Simulation summary

HfPtSi (space group F-43m, No. 216) / PET-OMat-S (machine-learned potential) / shear modulus (Hill average): 74.32 GPa / Young's modulus (Hill average): 195.7 GPa / elastic constant C11: 260.6 GPa / elastic constant C12: 136.2 GPa / elastic constant C44: 83.73 GPa / Poisson's ratio (Hill average): 0.317
ZrSiS (space group P4/nmm, No. 129) / PET-OMAD-S (machine-learned potential) (remark: without LO-TO splitting) / highest zone-center phonon frequency: 358 cm⁻¹ [expt.: highest zone-centre phonon 347 cm⁻¹ (tetragonal PbFCl-type, single crystal, 300 K, Raman spectroscopy)]
CuAu-type In0.5Ga0.5P / GFN1-xTB (tight binding) / volume: 24 Å³ per atom
ordered In0.25Sc0.25Al0.5N (space group R-3m, No. 166) / PET-OMAD-S (machine-learned potential) / bulk modulus: 214 GPa
B1 LiH / DFT (LDA) / shear modulus (Hill average): 49.04 GPa / Young's modulus (Hill average): 104.9 GPa / elastic constant C11: 101.4 GPa / elastic constant C12: 10.23 GPa / elastic constant C44: 51.49 GPa [expt.: shear modulus 35 GPa (polycrystal, 298 K, 7Li isotope, ultrasound), Young's modulus 77.6 GPa (polycrystal, 298 K, 7Li isotope, ultrasound), C11 67.2 GPa (B1, single crystal, 298 K), C12 15.4 GPa (single crystal, 298 K, 7Li isotope, adiabatic), C44 46.37 GPa (B1, single crystal, 298 K)]
layered LiCoO2 (space group R-3m, No. 166) / DFT-PBEsol / lattice constant a: 2.815 Å / lattice constant c: 13.80 Å / density: 5.148 g/cm³ / mean distance to the nearest neighbour: 1.951 Å / mean distance from Li to its 6 nearest neighbours: 2.082 Å [expt.: a = 2.82, c = 14.06 Å (layered), density 5.1 g/cm³ (α-NaFeO2 type, theoretical (X-ray) density)]
GaAlN2 (space group P4/mmm), -3% uniaxial strain along [001] / DFT (LDA) (remark: without LO-TO splitting) / highest zone-center phonon frequency: 758 cm⁻¹
PtAg (space group R-3m, No. 166), keeping the PtCu lattice / EAM (force field) / lowest optical phonon at the zone centre (negative if imaginary): 105.3 cm⁻¹
Pt (space group Fm-3m, No. 225), biaxially strained by +2.4% in the (001) plane / DFT-PBEsol / resistivity from phonons at 300 K (in the basal plane): 9.314 μΩ cm / resistivity from phonons at 300 K (along c): 9.695 μΩ cm / electron-phonon coupling constant λ: 0.641 / electrons' mean free path at 300 K: 5.196 nm [expt.: unstrained Pt (Fm-3m): resistivity 10 μΩ cm (bulk), electron–phonon coupling constant 0.6 (empirical, from tunnelling, Tc and specific heat); unstrained Pt (face-centered cubic, Fm-3m): resistivity 10.6 μΩ cm]
ordered LiMg0.25Zn0.75As (space group P-43m, No. 215) / DFT-PBEsol / formation energy: -0.5 eV per atom
3C-SiC (space group F-43m), +5.4% shear strain between [001] and [110] / PBE0 / computed smallest direct gap: 6.049 eV [expt.: unstrained SiC (3C, F-43m): smallest direct gap 6.0 eV (298 K)]
Ta3InC (space group Pm-3m, No. 221) / rev-vdW-DF2 / volume: 16 Å³ per atom
NaI (space group Fm-3m, No. 225), at p = 1 GPa / PET-OMAD-S (machine-learned potential) / shear modulus (Hill average): 10.31 GPa / Young's modulus (Hill average): 26.49 GPa / elastic constant C11: 45.30 GPa / elastic constant C12: 8.18 GPa / elastic constant C44: 6.80 GPa / Poisson's ratio (Hill average): 0.285 [expt.: NaI (Fm-3m) at ambient pressure: Young's modulus 22 GPa, C11 29.31 GPa (single crystal, 293 K, ultrasonic), Poisson's ratio 0.28; NaI (NaCl structure, Fm-3m) at ambient pressure: C12 8.8 GPa (single crystal, 298 K, adiabatic, ultrasonic), C44 7.4 GPa (single crystal, 298 K, adiabatic, ultrasonic); NaI (rock salt, Fm-3m) at ambient pressure: shear modulus 8.56 GPa (single crystal, 298 K, Hill average of single-crystal constants, ultrasonic pulse)]
L10 AuCu (space group P4/mmm, No. 123), at p = 9 GPa / DFT-r2SCAN / volume: 14 Å³ per atom [expt.: AuCu (P4/mmm) at ambient pressure: volume 14.39 Å³/atom (diffraction)]
rock-salt KCl (space group Fm-3m), at 8 GPa / r2SCAN+D3(BJ) / volume: 24 Å³ per atom [expt.: KCl (Fm-3m) at ambient pressure: volume 31.08 Å³/atom (298 K, diffraction)]
fcc Cu / DFT-PBEsol / lattice constant a: 3.567 Å / density: 9.299 g/cm³ / mean distance to the nearest neighbour: 2.522 Å / mean distance from Cu to its 12 nearest neighbours: 2.522 Å [expt.: a = 3.615 Å (polycrystal, electropolished, commercial-purity copper M1, X-ray diffraction), density 8.94 g/cm³ (fcc)]